hexagonal rubidium fluoride (space group P63/mmc)
functional: LDA
energy relative to the rocksalt structure: 79.64 meV/atom

trigonal NbReS3Te (space group P3m1)
functional: LDA (VWN)
density of states within about 0.2 eV of the Fermi level: 0.617 states/eV per atom

rhombohedral ordered Si0.5Ge0.25Sn0.25 (space group R3m), ε_[11-20] = -0.5%, uniaxial
functional: LDA
volume: 23.4 Å³/atom

monoclinic ScInSiGeO7 (space group C2), C2-type order, 100% pairs of dissimilar atoms
functional: LAK
remark: doubtful
hole mass (harmonic mean over directions): 2.241 m_e

Ti (space group Im-3m)
functional: GFN1-xTB (tight binding)
energy relative to the hcp structure: 132.4 meV/atom

tetragonal BaNbMnBi2 (space group I-4m2)
functional: SevenNet-0 (machine-learned potential)
bulk modulus: 48 GPa

nickel
functional: EAM (force field)
bulk modulus: 180 GPa
measured: bulk modulus 187.6 GPa (0 K)

hexagonal GaNbC2 (space group P63mc)
functional: PBE
calculated smallest direct gap: 0.995 eV

monoclinic TiTaWSi6 (space group P2)
functional: r²SCAN
formation energy: -0.42 eV/atom

CdI2-type magnesium bromide (space group P-3m1), (0001) biaxial strain, ε = -1%
functional: PBE+D3(BJ)
remark: without LO-TO splitting
highest zone-center phonon: 311 cm-1

orthorhombic chromium trioxide (space group Ama2), (001) biaxial strain, ε = -2.4%
functional: PBE+D3(BJ)
lattice constant a: 5.611 Å
lattice constant b: 8.276 Å
lattice constant c: 4.872 Å
density: 2.936 g/cm³
mean distance to the nearest neighbour: 1.624 Å
shortest distance from O to its first shell of neighbours: 1.581 Å
measured: CrO3 (Ama2): a = 5.743, b = 8.557, c = 4.789 Å (diffraction, on the paper's own axes); unstrained CrO3 (orthorhombic, Ama2): density 2.81 g/cm³

AlBNP (space group Pmm2)
functional: PBE+D3(BJ)
formation energy: -0.41 eV/atom